First-principles data

We ran r²SCAN+D3(BJ) on Zr-site Sn in reidite (zirconium orthosilicate) (sublattice concentration 1/8) and found that its computed widest gap near the Fermi level is 4.034 eV and its computed gap between filled and empty levels is 4.034 eV. In experiments on undoped ZrSiO4 (phase not stated), the band gap is 6.5 eV (approximate). We ran PBE0-1/3+SOC on a neutral Te-site vacancy (site 6 of 8) in monoclinic SnGeTe₂ (space group Cm) (48-atom supercell) (remark: doubtful: the k-mesh, or the interpolation on it, may be too coarse) and found that its computed widest gap near the Fermi level is 0.853 eV and its computed gap between filled and empty levels is 0.853 eV. We ran SCAN+rVV10 on vanadium-site Ta in monoclinic lanthanum vanadate (sublattice concentration 1/4) and found that its computed widest gap near the Fermi level is 3.966 eV and its computed gap between filled and empty levels is 3.966 eV. When undoped LaVO4 (monoclinic monazite, P21/c) is measured, the band gap is 3.4 eV (powder, 300 K, diffuse reflectance). When Ag substituting for Cd (site 3 of 8) in Cd4SSe3 (space group P3m1) (1 in 24) is calculated with HSE06 hybrid DFT, the computed widest gap near the Fermi level is 1.299 eV and the computed gap between filled and empty levels is 0.000 eV.